[r2SCAN] PtCuAl (space group Ama2): volume = 13.6 Å³ per atom
[r2SCAN] AlTa8 (space group I4/mmm) (remark: without LO-TO splitting): highest zone-center phonon = 310 cm⁻¹
[r2SCAN] Mo2N (dimolybdenum nitride) (space group Pnnm): density of states within about 0.2 eV of the Fermi level = 0.610 states/eV per atom, Drude plasma energy (mean over directions) = 5.500 eV, resistivity times mean free path, ρλ (mean over directions) = 8.360 10⁻¹⁶ Ω m²
[r²SCAN-L] O8Pt3 (space group R-3): volume = 10.8 Å³ per atom
[HSE06] LuPO4 (space group P4/nbm): calculated smallest direct gap = 6.567 eV; vs expt.: LuPO4 (I41/amd): band gap 8.27 eV (approximate value)
[B3PW91] Au2HgS3SiTe (space group Cm), ε_biax = +1.5% in the (001) plane: energy relative to the unstrained cell = 1.129 meV/atom, mean in-plane stress, positive in tension = 0.512 GPa
[PBEsol] Al6NbZr (space group Cmmm): elastic Debye temperature = 617.3 K
[PBEsol] Ge2HfTe2Ti (space group P4mm): calculated band gap = 0.00 eV
[PBEsol] Co4N (space group Pm-3m), +3% biaxial strain in the (111) plane, other dimensions held: density of states within about 0.2 eV of the Fermi level = 1.366 states/eV per atom, spin polarisation near the Fermi level = -81.11 %, largest spin moment on one atom = 1.957 μB, energy relative to the unstrained cell = 28.79 meV/atom, mean in-plane stress, positive in tension = 14.37 GPa; vs expt.: Co4N (Pm-3m): ordered moment 1.43 μB (film, for Co, 300 K, XMCD)
[r2SCAN] SbSeY (space group I4/mmm): formation energy = -1.52 eV per atom
[PET-OMat-S (machine-learned potential)] AlMo4Nb (space group P-3m1): shear modulus (Hill average) = 63.68 GPa, Young's modulus (Hill average) = 172.7 GPa, elastic constant C11 = 298.6 GPa, elastic constant C12 = 165.2 GPa, elastic constant C13 = 142.6 GPa, elastic constant C33 = 305.4 GPa
[rev-vdW-DF2] CuAl3Sb2Te2 (space group P-4m2): volume = 29.3 Å³ per atom
[HSE06] NiO3Zr (space group R-3), (10-10) in-plane biaxial strain of +1.5%, no out-of-plane cell relaxation (remark: without LO-TO splitting): highest zone-center phonon = 653 cm⁻¹
[PBEsol] Cl2HK (space group I4/mcm): elastic constant C33 = 21.86 GPa, elastic constant C44 = 6.55 GPa, Poisson's ratio (Hill average) = 0.269, longitudinal speed of sound in a polycrystal = 3.702 km/s, transverse speed of sound in a polycrystal = 2.081 km/s, elastic Debye temperature = 242.8 K
[LDA] CGeSi8 (space group R3m), ε_biax = +1% in the (10-10) plane: calculated band gap = 0.00 eV
[RPA@r²SCAN] HNSr (space group I4mm): formation energy = -0.73 eV per atom
[DD-RSH-CAM] RbKAuAs (space group Ama2), at 1.5 GPa: calculated band gap = 2.05 eV
[SevenNet-l3i5 (machine-learned potential)] LaO9Sc5 (space group Cm), -0.8% uniaxial deformation along [010]: energy relative to the unstrained cell = 0.465 meV/atom, uniaxial stress, positive in tension = -1.532 GPa
[r2SCAN] Y3Ag2Al (space group P-3m1): density of states within about 0.2 eV of the Fermi level = 0.679 states/eV per atom, Drude plasma energy (mean over directions) = 3.030 eV, Drude plasma energy (in the basal plane) = 3.259 eV, Drude plasma energy (along c) = 2.509 eV, resistivity times mean free path, ρλ (mean over directions) = 20.49 10⁻¹⁶ Ω m², resistivity times mean free path, ρλ (in the basal plane) = 17.94 10⁻¹⁶ Ω m²
[G0W0+BSE] AlNbO4 (aluminum niobate) (space group Cmmm): binding energy of the lowest direct exciton = 0.565 eV, refractive index at 589 nm with excitons = 2.239
[r²SCAN+rVV10] CdGe2O6Sn (space group R3): calculated smallest direct gap = 2.222 eV
[HSE06] HgO2Zn (space group C2/c): volume = 13.4 Å³ per atom
[PET-MAD-S 1.6 (machine-learned potential)] As4GeSiSn2 (space group I-42m): lowest optical phonon at the zone centre (negative if imaginary) = 31.39 cm⁻¹
[BLYP] MgRhSi (space group P-62m), fixed MgRhGa cell: density of states within about 0.2 eV of the Fermi level = 0.413 states/eV per atom
[r²SCAN+D3(BJ)] P2Se3 (diphosphorus triselenide) (space group P-3m1): density = 4.741 g/cm³, mean distance to the nearest neighbour = 2.544 Å, lattice constant a = 3.608 Å, lattice constant c = 9.283 Å, mean distance from the P site to its 6 nearest neighbours = 2.589 Å
[r2SCAN] CdGe2S2Te (space group P3m1): calculated band gap = 0.37 eV
[HSE06] Pb2Te5 (space group C2/m): calculated band gap = 0.85 eV
[SevenNet-0 (machine-learned potential)] Ge2Sn5Si (space group Cmm2): volume = 32.6 Å³ per atom
[HSE06] Au3Ca2Sr (space group P4/mmm): density of states within about 0.2 eV of the Fermi level = 0.645 states/eV per atom
[PBEsol] In2SSe2 (space group Imm2): volume = 27.7 Å³ per atom
[GAM] Pb4S4SeSn (space group R-3m): lowest optical phonon at the zone centre (negative if imaginary) = -75.92 cm⁻¹
[PBEsol] Ag2Cl6NaSc (space group R-3), -1% uniaxial deformation along [1-100]: calculated smallest direct gap = 2.899 eV